RbNa5S6 [Amm2] (+3% biaxial strain in the (010) plane, other dimensions held) was studied in HSE, where its calculated E_g^dir equals 2.868 eV.
BaB₂ZrO₆ [R-3] ((0001) biaxial strain, ε = -1%) was studied in HSE06@PBE, where its calculated E_g^dir equals 6.679 eV.
Ba2PbWO6 [I4/m] (on the lattice of Ba2CaWO6) was studied in RPBE, where its calculated E_g^dir equals 1.551 eV.
Within HSE06@PBE, a sheet of SnS is found to have a calculated E_g^dir of 1.793 eV.
InAl3B2N6 [P3m1] was studied in GW (G₀W₀@PBE), where its calculated E_g^dir equals 1.977 eV.
orthorhombic CsPbBr₃ (ε = +2% along [100], all other strain components zero) was studied in HSEsol, where its calculated E_g^dir equals 3.787 eV.
Within r²SCAN, CaZnO2 [P3m1] (-4.5% biaxial strain in the (11-20) plane) is found to have a calculated E_g^dir of 2.076 eV.
Within GGA-PBE, Ga3AlO6 [Cm] (+0.8% uniaxial strain along [010]) is found to have a calculated E_g^dir of 2.440 eV. As measured, Al0.5Ga1.5O3 (alloy, monoclinic beta, C2/m) has a band gap of 5.15 eV (film, XPS energy loss onset).
Within HSE06@PBE, Cd5ZnSSe5 [Cm] (+2.4% uniaxial strain along [010], other dimensions held) is found to have a calculated E_g^dir of 1.398 eV.
AlTaO₄ [I-4m2] was studied in GW (G₀W₀@PBEsol), where its calculated E_g^dir equals 4.351 eV.
Within GGA-PBE, ordered MgGe₀.₅Sn₀.₅O₃ [Cc] ((100) biaxial strain, ε = +1%) is found to have a calculated E_g^dir of 2.112 eV.
Within GGA-PBEsol, AlBN₂ [P3m1] ((0001) biaxial strain, ε = +3%) is found to have a calculated E_g^dir of 4.235 eV.
Within B3PW91, ordered Sn₀.₂₅Si₀.₂₅Ge₀.₅ [I-42d] (+1% [001] uniaxial strain) is found to have a calculated E_g^dir of 1.059 eV.
An atomically thin sheet of YTe₂I₂ was studied in HSE, where its calculated E_g^dir equals 1.828 eV.
c-BP was studied in r²SCAN, where its calculated E_g^dir equals 3.647 eV. In experiments on BP (F-43m), the smallest direct gap is 4.25 eV (film, photo- and electroreflectance).
TlAsS₂ [R-3m] was studied in AM05, where its calculated E_g^dir equals 0.501 eV. Experiment gives TlAsS2 (lorandite, P21/c) a band gap of 1.8 eV.
Within PBE0, ordered Sr₀.₅Ca₀.₅TiO₃ [Cmcm] ((001) biaxial strain, ε = -1%) is found to have a calculated E_g^dir of 4.241 eV.
Within AM05, NbN [I4₁md] is found to have a calculated E_g^dir of 0.609 eV.
A sheet of Pb2SSe was studied in HSE, where its calculated E_g^dir equals 1.810 eV.
Within r²SCAN0, NaCuSe [P4/nmm] is found to have a calculated E_g^dir of 2.199 eV.
Within HSE, wurtzite GaAs [P6₃mc] is found to have a calculated E_g^dir of 1.282 eV. Experimentally, GaAs (zincblende, F-43m) has a band gap of 1.42 eV (298 K).
Within GFN1-xTB (tight binding), B2NP [Cm] (-0.75% biaxial strain in the (001) plane) is found to have a calculated E_g^dir of 2.037 eV.
Within GGA-PBEsol, ordered SrHf₀.₅Zr₀.₅O₃ [Pmm2] (in the unit cell of Sr₂HfTiO₆) is found to have a calculated E_g^dir of 3.918 eV.
Within HSE06@PBE, ordered Ge₀.₂₅Si₀.₇₅ [P3] is found to have a calculated E_g^dir of 1.242 eV.
cubic CsGeI₃ [Pm-3m] was studied in rev-vdW-DF2, where its calculated E_g^dir equals 0.643 eV. In the lab, CsGeI3 (R3m) shows a band gap of 1.63 eV.
Within GGA-PBEsol, HfSnO₄ [R-3m] is found to have a calculated E_g^dir of 2.587 eV.
ordered Mg₀.₂₅Zn₀.₇₅S₀.₅Se₀.₅ [P3m1] (+3% [1-100] uniaxial strain) was studied in PBE0@PBE, where its calculated E_g^dir equals 3.272 eV.
rhombohedral BiAlO3 [R3c] was studied in r²SCAN, where its calculated E_g^dir equals 3.409 eV.
hexagonal BN ((0001) biaxial strain, ε = -1%) was studied in DFT-LDA, where its calculated E_g^dir equals 3.454 eV. In experiments on BN (hexagonal (layered), P63/mmc), the smallest direct gap is 6.42 eV (film, 300 K, photocurrent excitation spectroscopy).
Li7Au2N3 [R-3m] was studied in GGA-PBE, where its calculated E_g^dir equals 0.674 eV.
Within GW (G₀W₀@PBE), ordered Ga₀.₅In₁.₅O₃ [R3] is found to have a calculated E_g^dir of 2.700 eV.
CuTe₂I [P2₁/c] (applied [001]–[010] shear of +6.75%) was studied in HSE, where its calculated E_g^dir equals 1.587 eV. Experimentally, unstrained CuTe2I (P21/c) has an optical gap of 1.2 eV (single crystal, 298 K, spectral reflectance).